crystal & space group & case & method & remark & result & measured \\
\hline
Na2H3CO4F & P21/m & -2% biaxial strain in the (010) plane & r2SCAN & doubtful & direction-averaged hole mass m$_{h}$ (harmonic mean) 5.164 m_e & - \\
AgCu$_{2}$Br$_{3}$ & Cmcm & - & HSEsol & - & calculated band gap 2.22 eV & - \\
In$_{2}$GaAlO$_{6}$ & Cm & - & optB88-vdW & doubtful: the differences between the cells may be largely numerical noise or rounding & CBM effective mass 0.25 m_e & - \\
Mg$_{2}$Zn$_{3}$O$_{5}$ & R3m & - & PET-OMat-S (machine-learned potential) & - & average volume per atom 12.3 Å³/atom & - \\
Ta2AuPd & Pmmm & - & r2SCAN & doubtful: it includes the strain energy of another functional's geometry & E$_{f}$ -0.16 eV atom⁻¹ & - \\
CuC$_{5}$N$_{3}$H$_{4}$S & P2$_{1}$ & at 4 GPa & PBE+D3(BJ) & doubtful & CBM effective mass 2.80 m_e & - \\
Mg$_{2}$CdZn$_{3}$O$_{6}$ & R3 & +2.4% uniaxial strain along [0001] & PBEsol & - & average volume per atom 12.5 Å³/atom & - \\
Cs$_{2}$AgBiBr$_{6}$ double perovskite & - & -1.5% uniaxial strain along [111] & HSE06@PBE & - & calculated band gap 2.02 eV & unstrained Cs2AgBiBr6 (Fm-3m): band gap = 2.3 eV (indirect) \\
Bi$_{2}$RuFeO$_{6}$ & R3 & +2% biaxial strain in the (0001) plane & PBEsol & - & average volume per atom 12.2 Å³/atom & - \\
GeTiO4 & P312 & +1% biaxial strain in the (0001) plane, other dimensions held & r2SCAN & doubtful & direction-averaged hole mass m$_{h}$ (harmonic mean) 2.523 m_e & - \\
GaAlInB$_{5}$N$_{8}$ & Pm & - & HSE06@PBE & - & calculated lowest direct bandgap 3.979 eV & - \\
Na3AlP2 & C2/c & -3% biaxial strain in the (001) plane & PET-OMat-S+D3(BJ) (machine-learned potential) & - & average volume per atom 20.3 Å³/atom & unstrained Na3AlP2 (Ibam): volume = 22.63 Å³/atom (diffraction) \\
NiO$_{8}$Cl$_{2}$ & - & ultrathin sheet, +1% biaxial strain in its plane & PBEsol & - & mean NN distance 1.511 Å; out-of-plane distance between the outermost atoms 6.295 Å; minimum distance from Ni to its nearest neighbors 2.033 Å; maximum first-shell Ni–neighbour separation r$_{max}$ 2.033 Å & - \\
Ru & Fm-3m & - & PBEsol & - & elastic stiffness coefficient c$_{44}$ 265.5 GPa; polycrystalline Poisson's ratio ν (Hill average) 0.256; aggregate compressional wave velocity V$_{P}$ 6.970 km s⁻¹; polycrystalline transverse sound velocity 3.990 km s⁻¹; Debye temperature (elastic) 555.8 K & Ru (P63/mmc): longitudinal speed of sound = 6.534 km/s (298 K), transverse speed of sound = 3668 m/s (polycrystal, 293 K); Ru (hcp, P63/mmc): Poisson's ratio = 0.251; Ru (hexagonal, P63/mmc): Debye temperature = 600 K \\
W$_{2}$SSe$_{3}$ & P3m1 & - & r2SCAN+rVV10 & doubtful: it includes the strain energy of another functional's geometry & E$_{f}$ -0.68 eV atom⁻¹ & - \\
InGaTe$_{2}$ & - & ultrathin sheet & LDA & doubtful & direction-averaged hole mass m$_{h}$ (harmonic mean) 0.228 m_e & - \\